First-principles data

compound, symmetry, case, functional, remark, result, expt.
intermetallic Mn3Ir, "Pm-3m, cubic", -, DFT-r2SCAN, -, electronic DOS in a window of about ±0.2 eV centered on the Fermi energy 0.948 states/eV per atom; Fermi velocity averaged over the Fermi surface 2.985 10⁵ m/s; degree of spin polarisation around E_F -26.97 %; highest spin moment of any atom 4.053 μ_B, "ordered moment = 2.6 μB (L12 (AuCu3 type), for Mn)"
intermetallic BaPdCuGa, "R3m, rhombohedral", +1.5% isotropic strain within the (0001) plane, DFT-PBEsol, -, electronic DOS in a window of about ±0.2 eV centered on the Fermi energy 0.604 states/eV per atom; Fermi velocity averaged over the Fermi surface 4.965 10⁵ m/s; strain energy 5.169 meV/atom; average of the two in-plane principal stresses (tension taken as positive) 2.416 GPa, -
1T-tantalum ditelluride, "P-3m1, trigonal", -, LDA+SOC, -, electronic DOS in a window of about ±0.2 eV centered on the Fermi energy 0.607 states/eV per atom; Fermi velocity averaged over the Fermi surface 5.019 10⁵ m/s, -
intermetallic NbV2Ga3, "C2/m, monoclinic", -, DFT-HSE06, -, electronic DOS in a window of about ±0.2 eV centered on the Fermi energy 0.463 states/eV per atom, -
ScV2N2 (scandium vanadium nitride), "Immm, orthorhombic", -, DFT-PBEsol, -, electronic DOS in a window of about ±0.2 eV centered on the Fermi energy 0.508 states/eV per atom; shear modulus (VRH average) 130.6 GPa; modulus of elasticity (Hill average) 323.4 GPa; Drude plasma energy ħω_p averaged over directions 4.085 eV; ρ_0λ averaged over transport directions 12.09 10⁻¹⁶ Ω m²; Poisson's ratio (Hill) 0.238, -
V2PdAgS4, P-3m1, -, DFT-HSE06, -, electronic DOS in a window of about ±0.2 eV centered on the Fermi energy 0.213 states/eV per atom, -
intermetallic MgScAg2, "Fm-3m, cubic", -, DFT-r2SCAN, -, electronic DOS in a window of about ±0.2 eV centered on the Fermi energy 0.623 states/eV per atom; Fermi velocity averaged over the Fermi surface 5.622 10⁵ m/s; Drude plasma energy ħω_p averaged over directions 5.483 eV; ρ_0λ averaged over transport directions 10.47 10⁻¹⁶ Ω m², -
intermetallic LaAuSn, "P6_3mc, hexagonal", +1% isotropic strain within the (0001) plane, OFR2, "doubtful: the average over energy may be far from the value at the Fermi level itself, and can even change the other way", electronic DOS in a window of about ±0.2 eV centered on the Fermi energy 0.211 states/eV per atom, -
SrPbFeBiO6, F-43m, on the lattice of SrPbFeNbO6, DFT-r2SCAN, -, electronic DOS in a window of about ±0.2 eV centered on the Fermi energy 0.057 states/eV per atom; degree of spin polarisation around E_F 49.25 %; highest spin moment of any atom 3.942 μ_B, -
Hf6NiGe2, P-62m, -, DFT-PBEsol, -, electronic DOS in a window of about ±0.2 eV centered on the Fermi energy 0.891 states/eV per atom; shear modulus (VRH average) 67.98 GPa; modulus of elasticity (Hill average) 175.5 GPa; C11 231.3 GPa; C12 77.18 GPa; C13 118.1 GPa, -
SnGe2C, R3m, +1% biaxial strain in the (0001) plane, v2-sregTM, -, electronic DOS in a window of about ±0.2 eV centered on the Fermi energy 0.054 states/eV per atom, -
intermetallic Pd3Pt, "I4/mmm, tetragonal", -, DFT-r2SCAN, -, electronic DOS in a window of about ±0.2 eV centered on the Fermi energy 1.965 states/eV per atom; Fermi velocity averaged over the Fermi surface 2.655 10⁵ m/s; Drude plasma energy ħω_p averaged over directions 6.754 eV; intraband plasma frequency ω_p (E ∥ ab) 6.890 eV; Drude plasma frequency for light polarized along c 6.472 eV; ρ_0λ averaged over transport directions 4.617 10⁻¹⁶ Ω m², -
MgSc3O (magnesium scandium oxide), "Pmmm, orthorhombic", -, DFT-PBEsol, -, electronic DOS in a window of about ±0.2 eV centered on the Fermi energy 0.718 states/eV per atom; shear modulus (VRH average) 49.67 GPa; modulus of elasticity (Hill average) 122.6 GPa; Drude plasma energy ħω_p averaged over directions 3.223 eV; ρ_0λ averaged over transport directions 16.75 10⁻¹⁶ Ω m²; Poisson's ratio (Hill) 0.234, -
α-tungsten carbide, -, -3% isotropic strain within the (11-20) plane, OFR2, -, electronic DOS in a window of about ±0.2 eV centered on the Fermi energy 0.147 states/eV per atom; strain energy 56.09 meV/atom; average of the two in-plane principal stresses (tension taken as positive) -29.23 GPa, -
ZrW2SSe5, "P3m1, trigonal", -, r²SCAN+rVV10, -, electronic DOS in a window of about ±0.2 eV centered on the Fermi energy 0.316 states/eV per atom, -
intermetallic LaCo2Al, "R-3m, rhombohedral", -, DFT-PBEsol, doubtful: it relaxed to a cell whose proportions differ from the given one's by over 8%, electronic DOS in a window of about ±0.2 eV centered on the Fermi energy 1.027 states/eV per atom; Fermi velocity averaged over the Fermi surface 2.421 10⁵ m/s; degree of spin polarisation around E_F -32.11 %; shear modulus (VRH average) 39.06 GPa; modulus of elasticity (Hill average) 102.5 GPa; C11 179.2 GPa, -
CaAu2Ge2 (calcium gold germanide), "I4/mmm, tetragonal", keeping the CaPd2Ge2 lattice, DFT (LDA), -, electronic DOS in a window of about ±0.2 eV centered on the Fermi energy 0.259 states/eV per atom, -
VSb2, I4/mcm, -1% biaxial strain in the (110) plane, DFT-PBEsol, -, electronic DOS in a window of about ±0.2 eV centered on the Fermi energy 0.813 states/eV per atom; strain energy 2.883 meV/atom; average of the two in-plane principal stresses (tension taken as positive) -2.486 GPa, -
Y4AsBiSb2, "Cmmm, orthorhombic", -1.2% isotropic strain within the (001) plane, OFR2, -, electronic DOS in a window of about ±0.2 eV centered on the Fermi energy 0.134 states/eV per atom; strain energy 3.894 meV/atom; average of the two in-plane principal stresses (tension taken as positive) -1.716 GPa, -
intermetallic LaAgIn2, "R3m, rhombohedral", keeping the SrAgIn2 lattice, MS0, -, electronic DOS in a window of about ±0.2 eV centered on the Fermi energy 0.670 states/eV per atom; Fermi velocity averaged over the Fermi surface 3.764 10⁵ m/s, -
Zr2RuIn, P4/mmm, at 8 GPa, DFT-HSE06, -, electronic DOS in a window of about ±0.2 eV centered on the Fermi energy 0.564 states/eV per atom; Fermi velocity averaged over the Fermi surface 3.525 10⁵ m/s, -
TiTa2SiC4, "P3m1, trigonal", -, vdW-DF-C09, -, electronic DOS in a window of about ±0.2 eV centered on the Fermi energy 0.285 states/eV per atom, -
intermetallic MgTi2Pd3, "P4/mmm, tetragonal", keeping the MgSc2Pd3 lattice, DFT-PBEsol, -, electronic DOS in a window of about ±0.2 eV centered on the Fermi energy 1.183 states/eV per atom; degree of spin polarisation around E_F 16.41 %; highest spin moment of any atom 0.320 μ_B; Drude plasma energy ħω_p averaged over directions 4.186 eV; intraband plasma frequency ω_p (E ∥ ab) 4.165 eV; Drude plasma frequency for light polarized along c 4.229 eV, -
VRh, Pm-3m, -, MS-B86bl, -, electronic DOS in a window of about ±0.2 eV centered on the Fermi energy 1.087 states/eV per atom; Fermi velocity averaged over the Fermi surface 3.683 10⁵ m/s; degree of spin polarisation around E_F 68.24 %; highest spin moment of any atom 1.530 μ_B, -
intermetallic Pt4Cu, "I4/m, tetragonal", -, MS-PBEl, -, electronic DOS in a window of about ±0.2 eV centered on the Fermi energy 1.189 states/eV per atom, -
Y2HfNbSi2 (yttrium hafnium niobium silicide), "P-4m2, tetragonal", -, OFR2, -, electronic DOS in a window of about ±0.2 eV centered on the Fermi energy 0.804 states/eV per atom, -
intermetallic BaCu2, "P6/mmm, hexagonal", keeping the BaAu2 lattice, DFT-PBEsol, -, electronic DOS in a window of about ±0.2 eV centered on the Fermi energy 0.380 states/eV per atom; Fermi velocity averaged over the Fermi surface 5.534 10⁵ m/s, -
LaAgO3 (lanthanum silver oxide), "R-3c, rhombohedral", -, AM05, -, electronic DOS in a window of about ±0.2 eV centered on the Fermi energy 0.195 states/eV per atom, -
Ti6ZnSi (titanium zinc silicide), "Pm-3, cubic", -, HSEsol, -, electronic DOS in a window of about ±0.2 eV centered on the Fermi energy 0.713 states/eV per atom; shear modulus (VRH average) 76.64 GPa; modulus of elasticity (Hill average) 194.0 GPa; C11 236.6 GPa; C12 88.41 GPa; C44 78.41 GPa, -
CrFe2Pd2, I4/mmm, at 3 GPa, DFT-PBEsol, doubtful, electronic DOS in a window of about ±0.2 eV centered on the Fermi energy 1.124 states/eV per atom; degree of spin polarisation around E_F -9.90 %; highest spin moment of any atom 2.086 μ_B, -
hcp nickel, "P6_3/mmc, hexagonal", "[1-100], [11-20] shear strain component = +4.5%", MGGAC, -, electronic DOS in a window of about ±0.2 eV centered on the Fermi energy 1.027 states/eV per atom; Fermi velocity averaged over the Fermi surface 3.628 10⁵ m/s; degree of spin polarisation around E_F -73.31 %; highest spin moment of any atom 0.719 μ_B, "unstrained Ni (Fm-3m): ordered moment = 0.6 μB (for Ni, reduced to saturation at 0 K)"
Ba2PdGe (barium palladium germanide), "R3m, rhombohedral", -, DFT-HSE06, -, electronic DOS in a window of about ±0.2 eV centered on the Fermi energy 0.410 states/eV per atom; Fermi velocity averaged over the Fermi surface 4.370 10⁵ m/s, -